According to GFN1-xTB (tight binding), rhombohedral Al2PAs in R3m (under 8 GPa) has a volume of 20 Å³/atom.
At the SCAN level, tetragonal Ba2HfZrO6 in P4/mmm (lattice parameters set to Sr2HfZrO6 values) shows a theoretical smallest direct gap of 4.102 eV.
According to DFT (PBE), monoclinic Mn2FeNi in P2/m (under biaxial strain of -0.8% in the (001) plane) (remark: doubtful) has a longest distance from Ni to its first shell of neighbours of 2.524 Å and a strain normal to the (001) plane of 0.227 %.
At the DFT (PBEsol) level, rhombohedral PbZnTe2 in R-3m shows an elastic constant C13 of 40.83 GPa, an elastic constant C33 of 82.71 GPa and an elastic constant C44 of 30.12 GPa.
According to PET-MAD-S 1.6 (machine-learned potential), Zr3Ag3Hg2 in Pmm2 (at 4 GPa) has a volume of 19 Å³/atom.
According to DFT (PBEsol), tetragonal GeO2 (under 2.5 GPa) has a lattice constant a of 4.406 Å, a lattice constant c of 2.882 Å, a density of 6.211 g/cm³, a mean distance to the nearest neighbour of 1.881 Å, a shortest distance from O to its first shell of neighbours of 1.881 Å and a longest distance from O to its first shell of neighbours of 1.906 Å. Experiment gives GeO2 (P42/mnm) at ambient pressure a = 4.395, c = 2.86 Å (X-ray diffraction). Experiment gives GeO2 (tetragonal, P42/mnm) at ambient pressure a density of 6.239 g/cm³ (298 K).
According to PW91, rhombohedral TiNbCSi in R3m (under 6 GPa) has a theoretical band gap of 0.0 eV.
At the PET-MAD-S 1.6 (machine-learned potential) level, monoclinic HfTiO4 in P21/c (uniaxial ε_[100] = +2%, ε⊥ = 0) shows a lowest optical phonon at the zone centre (negative if imaginary) of -173.6 cm⁻¹.
According to GFN1-xTB (tight binding), rhombohedral Sn2GeSi in R3m (under 1.5 GPa) has a lowest optical phonon at the zone centre (negative if imaginary) of 31.84 cm⁻¹.
According to PET-OMAD-S+D3(BJ) (machine-learned potential), a sheet of PdPtSe2S2 (+2.25% uniaxial strain along a shortest lattice vector, other dimensions held) has a lowest optical phonon at the zone centre (negative if imaginary) of 95.14 cm⁻¹.
According to DFT (PBE), monoclinic Ta2GeSi3 in C2 (remark: doubtful: it includes the strain energy of another functional's geometry) has a formation energy of -0.3 eV/atom.
At the SevenNet-l3i5 (machine-learned potential) level, HfSiO4 in Pmma shows a volume of 23 Å³/atom. When HfSiO4 (I41/amd) is measured, the volume is 10.73 Å³/atom (diffraction).
According to DFT (PBEsol), low cristobalite (SiO2) (under biaxial strain of +3.6% in the (001) plane) has an energy relative to the unstrained cell of 4.653 meV/atom and a mean in-plane stress, positive in tension of 1.729 GPa.
At the MACE-MPA-0 (machine-learned potential) level, cubic MnS2 in Pa-3 shows a volume of 14 Å³/atom.
At the DFT (PBEsol) level, Ba2FeSnO6 in Cmmm shows a density of 6.880 g/cm³, a mean distance to the nearest neighbour of 2.116 Å, a lattice constant a of 8.154 Å, a lattice constant b of 15.96 Å, a lattice constant c of 4.045 Å and a shortest distance from Sn to another atom of 2.022 Å.
According to DFT (PBEsol), MgF2 in Pa-3 (at 5 GPa) has a volume of 10 Å³/atom. When MgF2 (P42/mnm) at ambient pressure is measured, the volume is 10.87 Å³/atom (diffraction).
According to DFT-LDA, Sc2InAlO6 in R3 (R3 order with 46% unlike pairs) has a volume of 11 Å³/atom.
According to DFT (PBE), cubic ZrAs in Fm-3m (under biaxial strain of +0.5% in the (001) plane) has a density of states within about 0.2 eV of the Fermi level of 0.523 states/eV per atom, a mean Fermi velocity of 7.081 10⁵ m/s and a mean in-plane stress, positive in tension of 1.475 GPa.
At the PBE+D3(BJ) level, hexagonal TaW3S8 in P-6m2 shows a density of states within about 0.4 eV of the Fermi level of 0.174 states/eV per atom.
According to PET-OMAD-S (machine-learned potential), cubic SnSi2 in Fm-3m has a formation energy of 0.7 eV/atom.
At the rev-vdW-DF2 level, β-P4S5 (+1.5% axial strain in the [001] direction) shows a theoretical smallest direct gap of 2.089 eV.
At the DFT-LDA level, orthorhombic NaSi2N3 in Cmc21 (sheared by +3.38% between the [100] and [001] axes) shows an energy relative to the unstrained cell of 3.427 meV/atom and a shear stress of 3.130 GPa.
At the PBEsol+SOC level, TlCl in Fm-3m shows a bulk modulus of 24 GPa. When TlCl (cubic, Pm-3m) is measured, the bulk modulus is 23.56 GPa.
At the rev-vdW-DF2 level, monoclinic SnGeSb4Te8 in C2/m shows a lattice constant a of 27.52 Å, a lattice constant b of 4.329 Å, a lattice constant c of 7.518 Å, a density of 6.327 g/cm³, a mean distance to the nearest neighbour of 3.031 Å and a β of the conventional cell of 95.38 °.